First-principles data

With r2SCAN, we obtain for Cr3TaNb2C6 (P-6) (remark: doubtful: it includes the strain energy of another functional's geometry) an energy of formation of 0.11 eV/atom. Calculations on cubic RbGeBr3 with WC (remark: doubtful: the gap is so narrow that the bands may be inverted) yield a mean electron mass of 0.06 m_e. With LDA, we obtain for ordered Sc0.5In0.25Al0.25N (P2/m, No. 10) a volume of 10.7 Å³/atom. Experiment gives O3 Pb1 Ti1 (tetragonal, P4mm) a highest zone-centre phonon of 794 cm⁻¹ (single crystal, A1(LO3) mode, Raman). Calculations on O3 Pb1 Ti1 (Amm2, No. 38) with PBEsol (remark: without LO-TO splitting) yield a top optical phonon of 577 cm-1. With LDA, we obtain for WNi (P4/mmm) (+1.6% biaxial strain in the (001) plane, other dimensions held) a density of states within about 0.2 eV of the Fermi level of 0.866 states/eV per atom, a mean Fermi velocity of 4.250 10⁵ m/s, an energy relative to the unstrained cell of 15.24 meV/atom and a mean in-plane stress, positive in tension of 11.71 GPa. With HSE06@PBE, we obtain for a sheet of Ga1 S1 an ionization energy of 6.81 eV. Calculations on As2FeAlS6 (R3m) with PBEsol yield a net moment of 0.26 μB/atom. Calculations on cubic double perovskite Sr2MgWO6 ((001) in-plane biaxial strain of +3.6%) with PBEsol yield a volume of 12.9 Å³/atom. With LDA, we obtain for a sheet of Pb1 S1 Se1 Sn1 (+0.75% in-plane biaxial strain) a calculated smallest direct gap of 1.284 eV. With PBEsol, we obtain for ordered Ge0.25Si0.75O2 (Pmmm, No. 47) (strained +2.25% in shear between [001] and [100]) a lowest optical phonon at the zone centre (negative if imaginary) of 192.4 cm⁻¹. In experiments on C (P63/mmc), the volume is 5.56 Å³/atom (diffraction). With r2SCAN, we obtain for lonsdaleite (C) (P63/mmc) a volume of 5.7 Å³/atom. Calculations on C5 Ge3 Si4 Sn4 (Pm, No. 6) ((100) in-plane biaxial strain of -0.75%) with r2SCAN+rVV10 yield a density of states within about 0.4 eV of the Fermi level of 0.123 states/eV per atom. With PBEsol, we obtain for HfTi3N2 (Amm2) (+0.5% uniaxial strain along [010]) a longest distance from N to its first shell of neighbours of 2.191 Å and a mean transverse strain of -0.094 %. With r2SCAN+D3(BJ), we obtain for Ca1 I6 Pb2 (P3m1, No. 156) ((0001) in-plane biaxial strain of +0.75%) a hole mass (harmonic mean over directions) of 0.912 m_e. Calculations on O8 Ti1 V2 W1 (Pm, No. 6) (strained +5.4% in shear between [010] and [001]) with PBE yield a net moment of 0.27 μB/atom. Calculations on Ba2AlTaO6 (P4/mmm) with MS2 (remark: doubtful) yield a hole mass (harmonic mean over directions) of 1.432 m_e.